According to PBE+D3, a (110)-oriented rock-salt LiCl surface in Fm-3m (12.6 Å thick film) has a computed minimum direct band gap of 5.214 eV. When bulk LiCl (NaCl structure, Fm-3m) is measured, the band gap is 9.3 eV.

At the HSE06@PBE level, a (100)-oriented SiGe surface in Pmma (hydrogen-terminated film, 11.9 Å thick) shows a computed minimum direct band gap of 1.641 eV.

According to HSE06@PBE, a (110)-oriented Mg2CdZnO4 surface in P4mm (6.6 Å thick film) has a computed minimum direct band gap of 3.223 eV.

At the HSE06@PBE level, a nanosheet of W2MoS4Se2 in Cm (number of layers: 2) shows a computed minimum direct band gap of 2.182 eV.

According to hybrid DFT (HSE06), a (10-10)-oriented wurtzite MgO surface in P6_3mc (11.4 Å thick film) has a computed minimum direct band gap of 4.500 eV. As measured, bulk MgO (Fm-3m) has a band gap of 7.8 eV (direct).

At the LAK level, a (100)-oriented FeB2 surface in Pnma (4.8 Å thick film) (remark: doubtful: the gap is so narrow that the bands may be crossed or inverted) shows a computed minimum direct band gap of 0.364 eV.

At the hybrid DFT (HSE06) level, the (100) surface of ZrTiO4 in Pmma (7.8 Å film) shows a computed minimum direct band gap of 4.479 eV. In the lab, bulk ZrTiO4 (alloy, Pbcn) shows a band gap of 3.65 eV (diffuse reflectance at room temperature).

At the DFT (PBEsol) level, a (100)-oriented slab of ZrO2 (approximately 10 Å thick, with S on the outermost O sites) shows a computed minimum direct band gap of 1.633 eV.

According to DFT (PBEsol), a (110)-oriented RbNaClI surface in P4mm (6.5 Å thick film) has a computed minimum direct band gap of 4.076 eV.

At the HSEsol level, a nanosheet of GePtS2Se2 in P2/m (number of layers: 2) shows a computed minimum direct band gap of 1.787 eV.

According to HSE06@PBE, the (001) surface of GeSnO4 in P21/c (7.7 Å film) has a computed minimum direct band gap of 2.798 eV.

According to DFT (PBEsol), the (100) surface of Mg4ZnO5 in C2/m (12.9 Å film) has a computed minimum direct band gap of 0.257 eV.